Calculated properties

Compound & Space group & Case & Method & Computed minimum direct band gap [eV] & observed \\
\hline
GaBAs2 & P-4m2 & +1% biaxial strain in the (001) plane & MS2 & 1.020 & - \\
cubic cadmium monosulfide & F-43m, cubic & at 2 GPa & PBE0 & 2.955 & CdS (zincblende, F-43m) at ambient pressure: band gap = 2.4 eV (300 K, direct) \\
LiF & Fm-3m & +2% biaxial strain in the (111) plane & GW (G0W0@LDA) & 13.65 & unstrained LiF (Fm-3m): band gap = 14.2 eV (single crystal, direct) \\
antifluorite dilithium selenide & Fm-3m, cubic & - & HSE & 4.498 & - \\
NaNCO & R3m & -1.5% biaxial strain in the (0001) plane & PBE0@PBE & 6.916 & - \\
KZnP & P63/mmc & - & HSE & 1.685 & - \\
potassium fluoride & Fm-3m, cubic & - & GW (G0W0@PBE) & 9.866 & band gap = 10.7 eV (rocksalt) \\
half-Heusler ScPdSb & F-43m, cubic & at 3 GPa & WC & 1.245 & - \\
fluorite-type barium dichloride & - & at 4 GPa & GW (G0W0@PBE) & 8.051 & - \\
LiC & Immm, orthorhombic & at 4 GPa & HSE06@PBE & 4.436 & - \\
B2AsSb & P-4m2 & - & SCAN & 1.068 & - \\
low quartz (silicon(IV) oxide) & - & -1.2% biaxial strain in the (0001) plane & PBE+D3 & 6.177 & unstrained SiO2 (P42/mnm): optical gap = 8.75 eV (single crystal, 290 K, optical absorption threshold) \\